Q: What does HSEsol give for neutral interstitial sulfur (S_i) in In2STe2 (Fdd2, no. 43) (supercell of 30 atoms)?
A: The calculated largest energy gap near the Fermi level is 1.811 eV and the calculated gap between the highest occupied and lowest unoccupied levels is 1.811 eV.

Q: What does WC give for BaMgAu(101) surface (P4/nmm, no. 129) (thickness t = 4.0 Å) (remark: doubtful: it includes the strain energy of another functional's geometry)?
A: The surface formation energy is 0.66 J/m2.

Task: estimate the PBEsol+DMFT result for a substitutional silicon impurity at the aluminum site (Si_Al) (14-fold site) in FeAl2 (Fd-3m, no. 227) (site fraction 1/16).
Answer: long-time d-shell moment in the paramagnet (maximum over sites) 0.361 μB and maximum instantaneous local moment of a d shell 1.698 μB

Task: estimate the r2SCAN+SOC result for Ag2Cu7(110) surface (Immm, no. 71) (thickness t = 6.3 Å) (remark: doubtful: it includes the strain energy of another functional's geometry).
Answer: surface formation energy 1.34 J/m2

Q: What does DFT-PBEsol give for the (11-20) surface of BaLaPd2Ga2 (P-3m1) (4.5 Å film)?
A: The vacuum work function is 3.15 eV.

Task: estimate the SevenNet-l3i5 (machine-learned potential) result for a substitutional germanium impurity at the antimony site (Ge_Sb) in Ti5CuSb3 (P63/mcm, no. 193) (site fraction 1/12).
Answer: substitution energy -0.21 eV

Task: estimate the DFT-HSE06 result for SrInN(100) surface (P4/nmm, no. 129) (thickness t = 3.8 Å).
Answer: calculated direct band gap 1.149 eV

Task: estimate the DFT-PBEsol result for the (010) surface of BaIn4Sb2 (C2/m) (5.1 Å film).
Answer: surface formation energy 0.46 J/m2

Q: What does DFT-PBEsol give for Ga substituting for As in Ca3AsP2 (P-62m) (1 in 6)?
A: The substitution energy is 1.92 eV.

Q: What does DFT-HSE06 give for Heusler MgNi2Sb(110) surface (thickness t = 8.6 Å)?
A: The calculated bandgap is 0.00 eV.

Task: estimate the HSE12 result for the (100) surface of MnCo4Ni4 (I4/mmm) (3.7 Å film) (remark: doubtful: it includes the strain energy of another functional's geometry).
Answer: surface formation energy 1.94 J/m2

In experiments on CeO2 (Fm-3m), the ionisation energy is 7.55 eV (film, (111) face, photoelectron spectroscopy).
Q: What does DFT-r2SCAN give for the (111) surface of ceria (CeO2) (Fm-3m) (15.6 Å film)?
A: The valence band maximum below the vacuum level is 6.57 eV.

Task: estimate the DFT-HSE06 result for Mo3InS3(0001) surface (P63/m, no. 176) (thickness t = 8.8 Å).
Answer: vacuum work function 4.60 eV

Task: estimate the DFT-HSE06 result for Pt3Cu16Au2Zn3 (P1, no. 1) (near configuration) (remark: doubtful: it includes the strain energy of another functional's geometry).
Answer: defect pairing energy (negative when pairing is favourable) 0.090 eV

Q: What does PET-OMat-S (machine-learned potential) give for Sc4PdAg3 (P4/mmm, no. 123)?
A: The formation energy is -0.44 eV per atom.

Q: What does PET-OMat-S (machine-learned potential) give for the (010) surface of InGa2AsSb2 (Cm) (4.3 Å film)?
A: The surface formation energy is 0.34 J/m2.

Task: estimate the MACE-MPA-0 (machine-learned potential) result for Ba4CuAgO8 (Cmmm).
Answer: bulk modulus B0 86 GPa

Q: What does DFT-PBEsol give for a substitutional rhodium impurity at the hafnium site (Rh_Hf) in t-HfO2 (site fraction 1/8)?
A: The substitution energy is 9.90 eV.

Task: estimate the DFT (LDA) result for MgSc5Ni4(101) surface (P4/mmm, no. 123) (thickness t = 12.4 Å) (remark: doubtful: it includes the strain energy of another functional's geometry).
Answer: surface formation energy 2.00 J/m2

Task: estimate the r2SCAN+D4 result for P substituting for Se in Cd8SeTe7 (P3m1) (1 in 4) (remark: doubtful: it includes the strain energy of another functional's geometry).
Answer: substitution energy 2.20 eV

Q: What does r2SCAN+D3(BJ)-ATM give for Mg2Zn3S5 (C2)?
A: The cell volume per atom is 20.5 Å3/atom.

Q: What does DFT (LDA) give for a (101) film of CdO (about 10 Å thick)?
A: The valence band maximum below the vacuum level is 6.09 eV.

Q: What does DFT-PBEsol give for a (110) slab of MnPt2Al (around 12 Å in thickness) (remark: not the ground state)?
A: The lattice constant a is 4.025 Å, the b lattice parameter is 7.044 Å, the ⟨dNN⟩ is 2.599 Å and the thickness excluding van der Waals radii is 10.59 Å.

Q: What does HSE12+SOC give for SrInClBr2(010) surface (P21/m, no. 11) (thickness t = 9.4 Å)?
A: The calculated bandgap is 4.48 eV.

Task: estimate the DFT-HSE06 result for neutral antisite zinc on the zirconium sublattice (Zn_Zr) (next to 1 Hf, 12 Zn and 3 Zr) in HfZr2NbZn8 (Cm, no. 8) (supercell of 36 atoms).
Answer: near-Fermi-level density of states (DOS, window half-width ≈ 0.4 eV) 0.590 states/eV per atom

Q: What does DFT (LDA) give for a neutral silver-site vacancy (V_Ag) (site 3 of 3) in Ca2Ag4ZnGa3 (P-4m2, no. 115) (30-atom simulation cell, with respect to the elemental phases) (remark: doubtful: it includes the strain energy of another functional's geometry)?
A: The formation energy is 0.93 eV.

Q: What does HISS+SOC give for TaIrO4(100) surface (C2/m, no. 12) (thickness t = 11.9 Å)?
A: The calculated direct band gap is 3.729 eV.

Q: What does DFT-HSE06 give for KAlS2 (C2/c, no. 15)?
A: The lattice constant a is 8.022 Å, the b lattice parameter is 10.87 Å, the c-axis length is 5.826 Å, the D_calc is 1.961 g cm⁻³, the ⟨dNN⟩ is 2.498 Å and the β angle of the conventional unit cell is 119.7 deg.

Q: What does DFT-HSE06 give for Ca2LaBiO6(11-20) surface (R-3, no. 148) (thickness t = 6.0 Å)?
A: The electron affinity (EA) is 3.62 eV.

Task: estimate the DFT-HSE06 result for cotunnite PbCl2(001) surface (Pnma, no. 62) (thickness t = 14.9 Å).
Answer: ⟨dNN⟩ 2.788 Å, distance between the top and bottom atomic planes of the slab 13.79 Å and shortest interatomic distance 2.630 Å

Q: What does HSE12s give for Ni3Fe(11-20) surface (R-3m, no. 166) (thickness t = 3.7 Å) (remark: doubtful: the run may have ended in a false, metastable or unconverged electronic or spin state)?
A: The magnetization M is 1.53 μB per atom.

Q: What does DFT-r2SCAN give for the (100) surface of ScPd7As2 (I4/mmm) (4.0 Å film)?
A: The surface formation energy is 1.35 J/m2.